hexagonal TiSe (P-6m2, hexagonal); BEEF-vdW; V/N 17.4 Å3/atom; vs experimental value: TiSe (P63/mmc): volume 17.06 Å³/atom (diffraction)
Be2Zn2TeSe3 (Pm), +2% biaxial strain in the (100) plane; r²SCAN; V/N 21.9 Å3/atom
In5As4Sb (R3m); LDA; V/N 28.8 Å3/atom
cubic ordered Mg0.5Zn0.5In2O4 (F-43m, cubic); r²SCAN; V/N 12.7 Å3/atom
trigonal PdCs2F6 (P-3m1, trigonal); PET-MAD-S 1.6 (machine-learned potential); V/N 18.4 Å3/atom; vs experimental value: PdCs2F6 (Fm-3m): volume 20.25 Å³/atom (diffraction)
tetragonal TlAgI2 (I4/mcm, tetragonal), at 4 GPa; optPBE-vdW; V/N 30.7 Å3/atom; vs experimental value: TlAgI2 (I4/mcm) at ambient pressure: volume 33.30 Å³/atom (diffraction)
BaAgGe (P-6m2); PET-OMat-S (machine-learned potential); V/N 29.6 Å3/atom
Ge4Si3C (P3m1); GGA-PBEsol; V/N 18.9 Å3/atom
tetragonal TiBaN2 (P4/nmm, tetragonal); GAM; V/N 16.6 Å3/atom
trigonal Cd3STe2 (P-3m1, trigonal); PET-OMAD-S (machine-learned potential); V/N 24.5 Å3/atom
monoclinic InZnAgS3 (Cm, monoclinic); HSE; V/N 23.1 Å3/atom
CdAlPS (R3m); LDA; V/N 21.6 Å3/atom
hexagonal HfSe (P63/mmc, hexagonal); optB88-vdW; V/N 19.4 Å3/atom
rhombohedral CsSbSTe (R3m, rhombohedral); LDA; V/N 32.4 Å3/atom
monoclinic MoInO4F (C2/m, monoclinic); PET-OMat-S (machine-learned potential); V/N 18.0 Å3/atom
orthorhombic Rh5Ti (Cmmm, orthorhombic), +2% uniaxial strain along [001]; optB88-vdW; V/N 14.3 Å3/atom
trigonal Mo2HfO8 (P-3m1, trigonal), -1.2% biaxial strain in the (0001) plane; vdW-DF (remark: doubtful: it relaxed to a cell whose proportions differ from the given one's by over 8%); V/N 16.4 Å3/atom
trigonal CrAu2O2 (P-3m1, trigonal); GGA-PBEsol; V/N 12.8 Å3/atom
monoclinic Zn2HgCd3Te3Se3 (Cm, monoclinic); optPBE-vdW; V/N 31.2 Å3/atom
trigonal GaTaTiC (P-3m1, trigonal), +3% biaxial strain in the (0001) plane; optB88-vdW; V/N 14.6 Å3/atom
tetragonal Bi4Zr4Ag3Zn (I4mm, tetragonal); GGA-PBEsol; V/N 22.7 Å3/atom
Pt6SnPb5 (R32); r²SCAN+SOC; V/N 21.8 Å3/atom
monoclinic YInSc2N4 (C2/m, monoclinic); GGA-PBEsol; V/N 12.3 Å3/atom
KSbF6 (R-3); LAK; V/N 14.0 Å3/atom